| Formula | Space group | Method | Result | lab value |
|---|---|---|---|---|
| Cd2V2O7 | #227 | DFT-r2SCAN | mean atomic volume 11 Å3/atom | Cd2V2O7 (P-1): volume = 12.79 Å³/atom (296 K, diffraction) |
| Cu2SiO4 | #141 | DFT-r2SCAN | density 4.94 g/cm^3; energy relative to competing phases 76 meV atom⁻¹; cohesive energy per atom 5.06 eV per atom | - |